First-principles data

formula  symmetry  case  theory  remark  result  observed
ordered Sr<sub>0.8</sub>Ca<sub>0.2</sub>O  I4/m, no. 87  -  a hybrid's calculation of manganese's light (HSE06 ΔSCF on r2SCAN+U's structure, scaled to measurement)  -  energy of Mn²⁺'s emission 1.927 eV  -
(101)-oriented CaZnO<sub>2</sub> surface  Pnma, no. 62  -  r2SCAN  -  surface energy 1.04 J/m2  -
(20-1)-oriented Ba<sub>8</sub>La<sub>15</sub>TiO<sub>32</sub> surface  C2/m, no. 12  -  r2SCAN  -  surface energy 0.81 J/m2  -
AgIn<sub>11</sub>(PF<sub>6</sub>)<sub>12</sub>  P-3m1, no. 164  -  r2SCAN  -  density 3.64 g/cm³; energy above competing phases 43 meV/atom; cohesive energy 3.99 eV/atom  -
Cu<sub>3</sub>Pb  Pmmn, no. 59  -  r2SCAN  -  density 10.61 g/cm³; energy above competing phases 181 meV/atom; cohesive energy 3.44 eV/atom; states at Fermi level 0.27 per eV per atom  -
L12 FePd3  Pm-3m  -  r2SCAN  -  magnetic moment 1.11 μB/atom  saturation moment per atom 1.06 μB (Cu3Au type, 300 K)
RuZn6  Fm-3m  (331) surface  r2SCAN  -  work function 4.12 eV  -
(102)-oriented AgZn<sub>2</sub>AlSe<sub>4</sub> surface  I-42m, no. 121  -  r2SCAN  -  ionization potential 5.89 eV  -
tetragonal BaTiO<sub>3</sub>  -  -  r2SCAN+rVV10  -  electrons' distance to the next band at their edge 0.38 eV; holes' least distance to the next band, among the states near their edge 0.16 eV; hole mass in the lightest direction 1.06 mₑ; distance from the holes' edge to the other spin's 0.00 eV; holes' distance to the next band at their edge 0.26 eV  -
SrAl2Te4  I422  (110) surface  r2SCAN+rVV10  -  surface energy 0.44 J/m2  -
(11-20)-oriented Bi<sub>6</sub>TeO<sub>12</sub> surface  R-3, no. 148  -  the study of adsorption in HSE06 (starting from r2SCAN's structures)  -  adsorption energy of H by HSE06 0.26 eV  -
YZn<sub>5</sub>  P6/mmm, no. 191  -  RPBE  −1.06 eV and −1.52 eV on other faces  adsorption energy of OH by RPBE -0.77 eV  -
Zn<sub>4</sub>(P<sub>2</sub>S<sub>6</sub>)<sub>3</sub>  C2/m, no. 12  -  HSE06+D3  -  magnetic moment 0.00 μB/atom  -
Zr<sub>2</sub>BS  R-3m, no. 166  -  r2SCAN+rVV10  -  shear modulus 104 GPa; Young's modulus 254 GPa  -
ordered Sn<sub>0.75</sub>Ge<sub>0.25</sub>  P-4m2, no. 115  -  r2SCAN  -  formation energy 0.04 eV/atom  -
Na<sub>24</sub>Er<sub>7</sub>GaBr<sub>48</sub>  P-1, no. 2  -  DD-RSH-CAM  4f levels left out  computed band gap 5.74 eV  -
(11-1)-oriented Zr<sub>5</sub>N<sub>2</sub> surface  C2/c, no. 15  -  PBEsol  -  work function 3.23 eV  -
(210)-oriented B2 HfRu surface  -  -  r2SCAN+rVV10  -  surface energy 3.11 J/m2  -
cubic K2SiF6  Fm-3m  (111) surface  band alignment in G0W0 (on r2SCAN's bands)  -  ionisation energy by G0W0 11.57 eV; electron affinity by G0W0 at the most stable face -1.58 eV  -
(0001)-oriented Ba<sub>5</sub>Zn<sub>5</sub>In surface  P-6m2, no. 187  -  r2SCAN  -  surface energy 0.45 J/m2  -
Y3Sb  P42/n  -  r2SCAN  -  computed band gap 0.00 eV  -
CrVO4-type InPO<sub>4</sub>  -  -  PBEsol-1/2  -  excess of the least direct gap over the band gap in PBEsol-1/2 0.23 eV  -
LiLa<sub>2</sub>S<sub>3</sub>  Pnma, no. 62  -  r2SCAN  -  shear modulus 42 GPa; Young's modulus 105 GPa  -
Lu6WO12  R-3  -  r2SCAN  -  magnetic moment 0.00 μB/atom  -
AlSiSe3  P-31m  (0001) surface  r2SCAN  -  surface energy 0.03 J/m2  -
Cu<sub>2</sub>PSe<sub>3</sub>  Imm2, no. 44  -  r2SCAN+rVV10  -  formation energy -0.14 eV/atom  -
Hf24Ge15Bi  Imm2  -  r2SCAN  -  bulk modulus 140 GPa  -
Sr<sub>2</sub>Ru<sub>3</sub>O<sub>8</sub>  C2/m, no. 12  double counting: fixed, kelvin: 600  r2SCAN+DMFT at 600 K with a fixed double counting, paramagnetic  -  paramagnet's gap by DMFT 0.0 eV; paramagnet's largest lasting local moment along one axis by DMFT 1.13 μB; largest instantaneous local moment along one axis by DMFT 1.78 μB  -
BiSbS3  Pnma  -  HSE06  -  computed band gap 1.77 eV  -
Zr3N  R-3c  dilute Sc solute  r2SCAN  -  heat of solution of Sc 0.14 eV; heat of solution of Sc at saturation 0.41 eV; change of volume by one atom of Sc -0.3 Å³  -
Cd5Te4Se  P3m1  -  r2SCAN+rVV10  -  formation energy -0.55 eV/atom  -
Nb2Ni3Ga  P63/mmc  -  r2SCAN  -  bulk modulus 201 GPa  -